PET-MAD-S 1.6 (machine-learned potential) predicts that SiGe (C2/m) (at 2 GPa) (remark: without LO-TO splitting) has a highest-frequency Γ mode without LO–TO splitting of 495 cm-1. Measurements on Si0.5Ge0.5 (diamond-type random alloy, Fd-3m) find a highest zone-centre phonon of 490 cm⁻¹ (film, 300 K, Raman scattering).
GGA-PBEsol predicts that hexagonal TlYSSe (#187) (-3.6% [0001] uniaxial strain, lateral dimensions fixed) (remark: without LO-TO splitting) has a highest-frequency Γ mode without LO–TO splitting of 283 cm-1.
r²SCAN predicts that ScCoIr2B2 (Cccm) (-2% biaxial strain in the (010) plane) (remark: without LO-TO splitting) has a highest-frequency Γ mode without LO–TO splitting of 880 cm-1.
GGA-PBEsol gives monoclinic In2AuAgZr8 (#12) (+3% equibiaxial strain in (001)) (remark: without LO-TO splitting) a highest-frequency Γ mode without LO–TO splitting of 206 cm-1.
GGA-PBEsol gives rhombohedral SnNiF6 (#148) (remark: without LO-TO splitting) a highest-frequency Γ mode without LO–TO splitting of 574 cm-1.
HSE predicts that tetragonal Ni2PdPtSi2 (#99) (remark: without LO-TO splitting) has a highest-frequency Γ mode without LO–TO splitting of 451 cm-1.
PET-OMat-S (machine-learned potential) gives orthorhombic SnMn5 (#65) (fixed Mn5Ge cell) (remark: without LO-TO splitting) a highest-frequency Γ mode without LO–TO splitting of 336 cm-1.
PET-MAD-S 1.6 (machine-learned potential) gives Ga2AlN2As (P3m1) (remark: without LO-TO splitting) a highest-frequency Γ mode without LO–TO splitting of 693 cm-1.
r²SCAN predicts that monoclinic Cu3CsS2 (#12) (fixed TlCu3S2 cell) (remark: without LO-TO splitting) has a highest-frequency Γ mode without LO–TO splitting of 337 cm-1.
r²SCAN gives orthorhombic BaSe3 (#63) (remark: without LO-TO splitting) a highest-frequency Γ mode without LO–TO splitting of 275 cm-1.
HSE predicts that GaV2C MAX phase (remark: without LO-TO splitting) has a highest-frequency Γ mode without LO–TO splitting of 716 cm-1.
PET-OMat-S (machine-learned potential) predicts that tetragonal Ga2CuTe4 (#111) (remark: without LO-TO splitting) has a highest-frequency Γ mode without LO–TO splitting of 215 cm-1.
GGA-PBEsol predicts that cubic TiTe2 (#227) (remark: without LO-TO splitting) has a highest-frequency Γ mode without LO–TO splitting of 255 cm-1.
GFN1-xTB (tight binding) predicts that monoclinic Ge5Si3 (#8) (-1% equibiaxial strain in (010)) (remark: without LO-TO splitting) has a highest-frequency Γ mode without LO–TO splitting of 339 cm-1.
PET-OMat-S (machine-learned potential) predicts that tetragonal AlNi7 (#139) (+0.75% equibiaxial strain in (100)) (remark: without LO-TO splitting) has a highest-frequency Γ mode without LO–TO splitting of 331 cm-1.
r²SCAN gives cubic CoMn2Ge (#216) ([110]–[001] shear strain: +4.5%) (remark: doubtful: the run may have ended in a false, metastable or unconverged electronic or spin state; without LO-TO splitting) a highest-frequency Γ mode without LO–TO splitting of 285 cm-1.